1. alpha-Sn, +3% equibiaxial strain in (001): PBEsol density of states within about 0.2 eV of the Fermi level 0.098 states/eV per atom, energy relative to the unstrained cell 10.68 meV/atom, mean in-plane stress, positive in tension 1.602 GPa
2. SnAs (Fm-3m), in the unit cell of SnTe: PBEsol mean distance to the nearest neighbour 3.139 Å, mean distance from the As site to its 6 nearest neighbours 3.139 Å
3. B1 BaS, +0.75% equibiaxial strain in (111): r2SCAN volume 33.4 Å³ per atom [experiment: unstrained BaS (Fm-3m): volume = 32.58 Å³/atom (diffraction)]
4. willemite-II Si₃N₄ (I-43d): PBEsol (remark: without LO-TO splitting) top optical phonon 921 cm⁻¹ [experiment: Si3N4 (P63/m): highest zone-centre phonon = 1047 cm⁻¹ (Raman)]